DFT results

SevenNet-l3i5 (machine-learned potential) gives barium titanium molybdenum oxide (Ba2TiMoO6) (Fm-3m, no. 225) a volume of 14 Å³/atom. PET-MAD-S 1.6 (machine-learned potential) predicts that potassium bismuth oxide (KBiO2) (R-3m, no. 166) (at 5 GPa) has a volume of 16 Å³/atom. When KBiO2 (C2/c) at ambient pressure is measured, the volume is 18.92 Å³/atom (diffraction). PET-OMat-S (machine-learned potential) predicts that gallium aluminum indium antimonide (Ga3Al2InSb6) (Cm, no. 8) (uniaxially strained by -1.6% along [100]) has a volume of 25 Å³/atom. LDA predicts that In3GaSbAs3 (R3m) (+1% biaxial strain in the (0001) plane) has a volume of 28 Å³/atom.